Q: What does DFT-r2SCAN give for AgZn₂AlS₄ (No. 121)?
A: The cell volume per atom is 20.4 Å³ per atom.

Task: estimate the the study of a defect (r2SCAN+rVV10, along one configuration coordinate) result for P on S's site in β-GeS2 (P21/c).
Answer: Huang–Rhys parameter S of the defect center 9.1 and RT width of the acceptor PL band 0.33 eV

Q: What does DFT-r2SCAN give for LiSr₂Ga₇ (No. 21)?
A: The bulk modulus is 53 GPa.

Q: What does DFT-r2SCAN give for Li₃OsO₄ (No. 65)?
A: The cell volume per atom is 8.7 Å³ per atom.

Task: estimate the DFT-r2SCAN result for Li₇O₂BrCl₂ (No. 139).
Answer: theoretical direct band gap 5.77 eV

Q: What does r2SCAN+rVV10 give for Ag₂ZnSnS₄ (No. 82)?
A: The modulus of rigidity (G) is 15 GPa and the Young's modulus is 43 GPa.

Q: What does DFT-r2SCAN give for CdS (No. 186)?
A: The theoretical band gap is 1.55 eV.
In experiments on CdS (F-43m), the band gap is 2.5 eV.

Q: What does DFT-r2SCAN give for a C interstitial defect in Pd₄Au₃ (No. 71)?
A: The C binding energy (one added atom) is -1.21 eV, the relaxation volume Ω_rel of an interstitial carbon atom is 9.2 Å³ and the change in the cell's net magnetic moment due to a single carbon interstitial is 0.00 Bohr magnetons.

Task: estimate the DFT-r2SCAN result for PbSnTe2 (R-3m).
Answer: ΔEf -0.38 eV per atom

Task: estimate the r2SCAN+rVV10 result for wurtz-stannite Cu₂CdSiS₄.
Answer: cell volume per atom 18.9 Å³ per atom
When Cu2CdSiS4 (Pmn21) is measured, the volume is 19.24 Å³/atom (diffraction).

Q: What does r2SCAN with the RPA's correction give for a neutral N vacancy in β-Nb₂N (No. 162)?
A: The RPA-corrected nitrogen vacancy formation energy is 3.47 eV.

Q: What does DFT-PBEsol give for Pd₆AuZn (No. 225)?
A: The average surface energy γ_avg of the Wulff particle is 1.59 J m⁻², the flatness of the equilibrium crystal shape is 1, the crystal elongation from the Wulff construction is 1, the sphericity of the equilibrium crystal shape is 0.93 and the formation energy at a particle size of 5 nm is -0.003 eV per atom.

Task: estimate the r2SCAN, against HSE06's band edges result for a Cr dopant on a Si site in 8H-SiC.
Answer: donor transition level below the conduction band minimum 2.14 eV and distance of the deepest charge transition level from the closer band edge 0.52 eV

Q: What does derived from HSE06, and from the study of self-trapping (r2SCAN, with the carrier's self-interaction removed), with any spin-orbit correction give for Mg2AuAlS4 (I-42m)?
A: The theoretical Eg (incl. any SOC shift) − STH level depth is 2.02 eV.

Task: estimate the DFT-r2SCAN result for the NdCu₂Si₂(103) surface (No. 139).
Answer: workfunction 4.01 eV

Task: estimate the rev-vdW-DF2 result for TaSb₇F₄₀ (No. 2).
Answer: ΔEf -2.35 eV per atom

Task: estimate the DFT-r2SCAN result for the Mg₂TeSe(01-15) surface (No. 160) (remark: may be polar).
Answer: γ_surf 0.58 J m⁻²

Q: What does r2SCAN+rVV10 give for Bi₂NiO₆ (No. 150)?
A: The cell volume per atom is 12.5 Å³ per atom.

Q: What does r2SCAN+U+rVV10 give for orthorhombic TmCrO₃?
A: The cell volume per atom is 10.5 Å³ per atom.

Q: What does r2SCAN+rVV10 give for CsSbS₂ (No. 14)?
A: The net magnetization is 0.00 μ_B/atom.

Q: What does DFT-r2SCAN give for the (107) surface of Sc3Ag4Al4 (Immm)?
A: The workfunction is 3.95 eV.

Q: What does DFT-r2SCAN give for the Ba₅O₄(100) surface (No. 87)?
A: The γ_surf is 0.31 J m⁻².

Q: What does r2SCAN+rVV10 give for Ga₂SbP (No. 122)?
A: The volumetric mass density is 5.08 g/cc, the formation energy ΔEcp relative to the most competing phases is 35 meV atom⁻¹ and the cohesive energy of the solid is 3.42 eV per atom.

Task: estimate the the study of doping limits (r2SCAN+rVV10, against HSE06's band edges) result for Ag2HgSiTe3S (Cm).
Answer: n-type doping limit below the conduction band minimum 0.46 eV and E_pin(p-type) − E_VBM 0.04 eV

Q: What does the study of a defect (r2SCAN, against HSE06's band edges, with one trapped carrier's self-interaction removed) give for a Li dopant on a Ga site in monoclinic Ga₂O₃?
A: The defect formation energy for a midgap Fermi level, minimized over the allowed atomic chemical potentials is 3.30 eV.

Q: What does DFT-r2SCAN give for SrTa₄O₁₁ (No. 182)?
A: The surface oxygen vacancy formation energy is 5.38 eV.

Task: estimate the DFT-r2SCAN result for LiInAl4S8 (F-43m).
Answer: volumetric mass density 3.07 g/cc and cohesive energy of the solid 4.23 eV per atom

Task: estimate the DFT-HSE06 result for WGe₂ (No. 62).
Answer: theoretical band gap 0.00 eV

Task: estimate the DFT-HSE06 result for CuIn2S3I (Cm).
Answer: cell volume per atom 26.4 Å³ per atom

Task: estimate the r2SCAN+U result for α-MnMoO₄.
Answer: largest atomic magnetic moment 4.16 Bohr magnetons, μ_0M_s 0.00 T and min(E_non-FM) − EFM -4 meV per magnetic atom

Task: estimate the DFT-HSE06 result for Mg7PtV8O16 (P-1).
Answer: volumetric mass density 5.44 g/cc and formation energy ΔEcp relative to the most competing phases 200 meV atom⁻¹

Task: estimate the r2SCAN+rVV10 result for ScZr (No. 187).
Answer: cell volume per atom 23.7 Å³ per atom